Calculated properties

According to PBE, ordered Sc0.8In0.2N (Immm) (+0.8% (010) biaxial strain) has an a-axis length of 3.248 Å, a b-axis length of 4.522 Å, a c lattice constant of 16.17 Å, a ρ of 5.099 g/cm3, an average nearest-neighbor distance of 2.248 Å and a minimum first-shell coordination distance d_min of Sc of 2.227 Å.
According to PBE, TaMo (Cmmm) has a mean atomic volume of 16.9 A^3/atom.
At the PBEsol level, Sn2FeNbO6 (P4/mmm) (remark: doubtful) shows a c lattice constant of 7.794 Å and a minimum first-shell coordination distance d_min of Fe of 1.917 Å.
According to PBE+D3(BJ), SnSeTe (P3m1) (-2% (0001) biaxial strain) has a computed band-gap energy of 0.00 eV.
According to PBEsol, ZrAg (R-3m) has a mean atomic volume of 19.2 A^3/atom. As measured, ZrAg (P4/nmm) has a volume of 19.85 Å³/atom (diffraction).
According to GW (G0W0@PBE), CsPbI3 (cesium lead triiodide) (Pm-3m) (with the lattice vectors of CsPbBr3) has a computed band-gap energy of 1.12 eV.
At the MACE-MPA-0 (machine-learned potential) level, ordered SnSe0.5Te0.5 (P4/mmm) (with the lattice vectors of Ge2SeTe) (remark: without LO-TO splitting) shows a top zone-centre optical mode of 170 cm^-1.
At the GFN1-xTB (tight binding) level, Ge5Si9 (R3m) (-0.5% (10-10) biaxial strain) (remark: doubtful: the gap is so narrow that the bands may be inverted) shows a directionally averaged hole effective mass (harmonic mean) of 0.269 m_e.
At the r²SCAN level, KZnCoF6 (C2/m) shows a magnetic moment per atom of 0.00 μ_B/atom.
At the SevenNet-l3i5 (machine-learned potential) level, InCoO3 (Pm-3m) shows an aggregate compressional wave velocity VP of 6.843 km/s, a transverse acoustic velocity vT in polycrystalline form of 2.860 km/s and an elastic Debye temperature θD of 444.0 K.
According to PBEsol, Sb2AlFeO6 (Pmm2) (remark: not the ground state) has a ρ of 5.803 g/cm3, an average nearest-neighbor distance of 1.911 Å, an a-axis length of 3.604 Å, a b-axis length of 7.191 Å, a c lattice constant of 4.663 Å and an average distance from the Al site to its 5 nearest neighbors of 1.863 Å.
According to PBE+D3(BJ), WMo3Te8 (Pm) (+0.5% uniaxial strain along [010]) has an a-axis length of 6.306 Å, a b-axis length of 3.494 Å, a c lattice constant of 13.32 Å, a ρ of 8.463 g/cm3, an average nearest-neighbor distance of 2.734 Å and a minimum first-shell coordination distance d_min of Mo of 2.700 Å.
At the PBEsol level, Nb4CN3 (R-3m) shows a heat of formation of -1.08 eV atom⁻¹.
At the MACE-MPA-0 (machine-learned potential) level, Hf2Ti2TaN5 (Imm2) shows an incompressibility of 267 GPa.
According to PET-OMat-S (machine-learned potential), BaSb2 (C2/m) has a heat of formation of -0.66 eV atom⁻¹.
At the vdW-DF-cx level, Zn6SeTe5 (P3m1) (-2% uniaxial strain along [1-100]) shows a conduction-band effective mass of 0.12 m_e.